Simulation summary

- MgCd₃Ir₄Rh₄Al₄ in P4̄3m, cubic: PET-OMat-S (machine-learned potential) B_0 180 GPa
- Be₃CuS₄ in P4̄3m, cubic: GAM B_0 81 GPa
- Li₃Hg₂In₃Se₃S₅ in P1, triclinic: HSE06 B_0 41 GPa
- gallium(III) sulfide (Ga₂S₃) in I4₁md, tetragonal: r2SCAN B_0 34 GPa; vs experimental value: Ga2S3 (Cc): bulk modulus = 49 GPa (powder, high-pressure X-ray diffraction data of Lai et al.)
- Fe₄CoNi₁₅ in P4/mmm, tetragonal: SevenNet-0 (machine-learned potential) B_0 178 GPa
- Ge₈S₃SeTe₄ in Cm, monoclinic: PET-OMat-S (machine-learned potential) B_0 28 GPa
- Sr₄Ir₂Cd₃In in Cm, monoclinic: MACE-MPA-0 (machine-learned potential) B_0 35 GPa
- Ti₄AuC₂Sb in P6̄m2, hexagonal: PBEsol B_0 163 GPa